| Crystal | Space group | System | Functional | Average volume per atom [Å³ per atom] | expt. |
|---|---|---|---|---|---|
| PbSi4C5 | R3m | - | DFT (PBE) | 12.0 | - |
| ordered Ga0.5Al0.5N | P3m1 | - | DFT-LDA | 10.7 | - |
| InGaAlN3 | Imm2 | (001) biaxial strain, ε = +2.4% | PET-OMat-S (machine-learned potential) | 12.9 | - |
| Re3SnC | Pm-3m | - | PET-OMat-S (machine-learned potential) | 14.4 | - |
| L12 PdAu3 | - | - | EAM (force field) | 16.4 | - |
| Hg2STe | P3m1 | - | Stillinger-Weber (force field) | 29.0 | - |
| HfWO5 | Pmn21 | ε_[001] = -1%, uniaxial | DFT (PBE) | 14.5 | - |
| zinc-blende CdSe | F-43m | - | vdW-DF-cx | 28.2 | CdSe (P63mc): volume = 28.05 Å³/atom (diffraction) |
| zinc-blende ZnS | - | (001) biaxial strain, ε = -2.4% | Stillinger-Weber (force field) | 19.4 | unstrained ZnS (F-43m): volume = 19.84 Å³/atom (diffraction) |
| CdSnZnO3 | Pmm2 | - | r2SCAN meta-GGA | 17.4 | - |
| CoPd | P3m1 | (11-20) biaxial strain, ε = -1% | MEAM (force field) | 13.0 | - |
| Ba3SrNb2O9 | P63/mmc | ε_[1-100] = -1.5%, uniaxial | DFT (PBEsol) | 16.3 | unstrained Ba3SrNb2O9 (P63/mmc): volume = 16.33 Å³/atom (diffraction) |
| Cs3Rb3O2Br2 | Fmmm | - | SevenNet-l3i5 (machine-learned potential) | 37.9 | - |
| FeCoNi2 | Pmm2 | - | MACE-MPA-0 (machine-learned potential) | 11.2 | - |
| rock-salt ZrN | - | - | r2SCAN meta-GGA | 12.1 | volume = 11.99 Å³/atom (diffraction) |
| RuNiSi4 | P4/mmm | +3% biaxial strain in the (110) plane | DFT (PBE) | 14.6 | - |
| Na6SnWO8 | P2 | - | PET-MAD-S 1.6 (machine-learned potential) | 12.1 | - |
| L13 Pt3Cu | - | - | DFT (PBEsol) | 14.2 | - |
| Eu3Ni2Si | Fd-3m | - | PBE+U | 22.4 | - |
| Al5C3N | P63/mmc | ε_[0001] = +1%, uniaxial | PET-MAD-S 1.6 (machine-learned potential) | 11.2 | unstrained Al5C3N (P63mc): volume = 11.22 Å³/atom (diffraction) |
| InLiMn2O4 | Pmm2 | - | SevenNet-0 (machine-learned potential) | 11.3 | - |
| CdHg2Te3 | Imm2 | +1.2% biaxial strain in the (001) plane | DFT-LDA | 34.0 | - |
| YSc2In2N5 | R3m | (0001) biaxial strain, ε = -3% | DFT (PBE) | 12.2 | - |
| orthorhombic BaTiO3 | - | - | r2SCAN meta-GGA | 13.0 | volume = 12.85 Å³/atom (diffraction) |
| ordered Sn0.2Si0.8C | I-4 | 12 GPa | DFT (PBEsol) | 10.7 | - |
| CoCuAl4 | P4/mmm | 2.5 GPa | DFT (PBEsol) | 15.0 | - |
| Na2Hg2CS | P-6m2 | - | PW91 | 22.6 | - |
| YRu2P2 | I4/mmm | -2% uniaxial strain along [001] | r2SCAN meta-GGA | 15.4 | - |
| In2GaSb3 | Imm2 | ε_[010] = +1.6%, uniaxial | DFT (PBE) | 35.0 | - |
| Sr2Co2Ge | Fdd2 | - | DFT (PBE) | 22.0 | - |
| Co2Si | P63/mmc | 16 GPa | DFT (PBEsol) | 9.8 | Co2Si (Pnma) at ambient pressure: volume = 10.89 Å³/atom (diffraction) |
| NbMo | Cmmm | - | r2SCAN meta-GGA | 16.7 | - |